When the (10$\bar{1}$2) surface plane of hexagonal ErHgSn (P6$_3$mc) is calculated with r²SCAN, the surface energy is 0.62 J/m². When the (11$\bar{2}$0) surface plane of WC-type VN (P$\bar{6}$m2) is calculated with r²SCAN, the surface energy is 3.60 J/m². We ran r²SCAN on YCoC (P42/mmc) and found that its shear modulus is 68 GPa and its Young's modulus is 175 GPa. We ran PBEsol on monoclinic Li$_4$C$_4$As (P2$_1$/m) and found that its density is 2.32 g/cm³, its energy above competing phases is 60 meV/atom and its states at Fermi level is 0.25 per eV per atom. When tetragonal Tl$_4$PbTeBr$_8$ (I$\bar{4}$) is calculated with r2SCAN+rVV10, the bulk modulus is 23 GPa. When the (141) surface plane of orthorhombic Ta$_3$B$_4$ (Immm) is calculated with r²SCAN, the surface energy is 3.07 J/m². We ran r²SCAN on the (12-32) surface of IrGaSi6 (R-3) and found that its surface energy is 1.32 J/m². We ran r²SCAN on the (100) surface of LiGaAs4 (P41) and found that its work function is 4.65 eV. When cubic TiCoBi (F$\bar{4}$3m) is calculated with Meep, on r2SCAN with the gap of HSE06, the wire-grid extinction ratio at 365 nm is 39.3 dB and the wire-grid transmittance at 365 nm is 63 %. When rhombohedral SrSbO$_3$ (R$\bar{3}$) is calculated with r²SCAN, the density is 5.96 g/cm³ and the cohesive energy is 4.76 eV/atom. When trigonal Ca$_3$Bi$_2$Sc$_3$Se$_4$ (P$\bar{3}$m1) is calculated with r2SCAN+rVV10, the volume is 25.1 Å³ per atom. When monoclinic TiGeSi (C2/c) is calculated with r²SCAN, the phonon-limited resistivity at 300 K along the best direction in r2SCAN, with any correction for spin-orbit coupling is 12.13 μΩ cm. We ran r²SCAN on tetragonal Cu$_2$MgSnS$_4$ (I$\bar{4}$2m) and found that its lattice thermal conductivity along a at 300 K by the Boltzmann equation in r2SCAN is 6.01 W/(m K), its lattice thermal conductivity along b at 300 K by the Boltzmann equation in r2SCAN is 6.01 W/(m K), its lattice thermal conductivity along c at 300 K by the Boltzmann equation in r2SCAN is 5.37 W/(m K), its free path beyond which half of the heat is carried at 300 K by the Boltzmann equation in r2SCAN is 126.6 nm, its mean lattice thermal conductivity with one isotope of each element at 300 K by the Boltzmann equation in r2SCAN is 5.84 W/(m K) and its share of the heat-carrying phonons' scattering that is by four-phonon collisions at 300 K by the Boltzmann equation in r2SCAN is 17.4 %. We ran r²SCAN on orthorhombic Rh$_2$O$_3$ (Pbcn) and found that its density is 8.31 g/cm³, its energy above competing phases is -33 meV/atom and its cohesive energy is 4.76 eV/atom. Experiment gives it a density of 8.28 g/cm³ (high-pressure orthorhombic, directly measured density). We ran r2SCAN, with independent particles on hexagonal MoPd$_3$Pt$_3$ (P6$_3$/m) and found that its film's extinction coefficient k at 193 nm is 1.93 and its film's refractive index n at 193 nm is 1.05. When trigonal K$_7$Cu$_5$Si$_5$H$_{10}$ (P321) is calculated with HSE06, the net moment is 0.00 μB per atom. We ran HSE06 on K2Ge2S5·H2O (P1) and found that its calculated least direct gap is 3.98 eV. We ran r²SCAN on orthorhombic PaRuGe (Pnma) and found that its energy of formation is -0.66 eV per atom. When TlGaAl2S5 (Pna21) is calculated with r²SCAN, the density is 3.79 g/cm³, the energy above competing phases is 7 meV/atom and the cohesive energy is 4.04 eV/atom. We ran r²SCAN on triclinic Zr$_8$O$_{15}$ (P1) and found that its shear modulus is 83 GPa and its Young's modulus is 207 GPa. When orthorhombic Mn$_2$Fe$_3$Ga$_3$ (Pmmm) is calculated with r²SCAN, the largest atomic moment is 3.16 μB, the magnetisation is 1.52 T, the size of the spin polarisation at Fermi level is 19 % and the lead of parallel spins over the best other order is 34 meV per magnetic atom. When cubic Sc$_2$RuAl (Fm$\bar{3}$m) is calculated with r²SCAN, the ratio of the second-greatest to the greatest of the three principal plasma energies is 1, the share of sunlight that a flat surface absorbs is 49 %, the transmittance of daylight through a film 10 nm thick is 25 %, the plasmonic quality −ε1/ε2 at 633 nm is 0.00, the reflectance at 633 nm is 44 % and the contrast of the reflectance between polarisations at 633 nm is 0 points. When monoclinic Pt$_2$ThSe$_4$ (C2/m) is calculated with r2SCAN+rVV10, the net moment is 0.00 μB per atom. We ran r²SCAN on the (101) surface plane of monoclinic MgAu$_2$O$_4$ (P2$_1$/c) and found that its surface energy is 1.05 J/m². We ran r2SCAN+U on triclinic AgCu$_4$Ta$_3$O$_{12}$ (P$\bar{1}$) (temperature: 300) and found that its share of the heat-carrying phonons' scattering that is by four-phonon collisions at 300 K by the Boltzmann equation in r2SCAN+U is 12.4 % and its free path beyond which half of the heat is carried at 300 K by the Boltzmann equation in r2SCAN+U is 10.0 nm. We ran r2SCAN+U on monoclinic BiCuO$_2$ (C2/c) and found that its density is 7.37 g/cm³ and its energy above competing phases is 73 meV/atom. When hexagonal ZrN (P6$_3$/mmc) (wavelength: 633, thickness: 10) is calculated with PBEsol, from the optical spectrum, the plasma energy of the free electrons is 5.20 eV. In experiments on ZrN (Fm-3m), the plasma energy is 8.07 eV (film, 295 K, Drude-Lorentz fit to published optical spectra). We ran PBEsol on tetragonal NdZn$_3$Pb (I4mm) and found that its volume is 20.7 Å³ per atom. When rhombohedral PtTe (R$\bar{3}$m) is calculated with r2SCAN+rVV10, the volume is 23.0 Å³ per atom. Experiment gives PtTe (R-3m) a volume of 22.65 Å³/atom (diffraction). When rhombohedral Mo$_8$BS$_{16}$Br$_3$ (R32) is calculated with r2SCAN+rVV10, the bulk modulus is 42 GPa. We ran r²SCAN on monoclinic AgCuO$_2$ (P2$_1$/c) and found that its net moment is 0.00 μB per atom. We ran r²SCAN on half-Heusler TaFeSb (temperature: 300) and found that its lattice thermal conductivity in its best direction at 300 K by the Boltzmann equation in r2SCAN is 31.01 W/(m K), its mean lattice thermal conductivity with one isotope of each element at 300 K by the Boltzmann equation in r2SCAN is 31.29 W/(m K), its share of the heat-carrying phonons' scattering that is by four-phonon collisions at 300 K by the Boltzmann equation in r2SCAN is 3.2 %, its free path beyond which half of the heat is carried at 300 K by the Boltzmann equation in r2SCAN is 64.8 nm, its lattice thermal conductivity along a at 300 K by the Boltzmann equation in r2SCAN is 31.01 W/(m K) and its lattice thermal conductivity along b at 300 K by the Boltzmann equation in r2SCAN is 31.01 W/(m K). Experiment gives TaFeSb (F-43m) a thermal conductivity of 8.8 W/(m K) (polycrystal, 295 K, laser flash).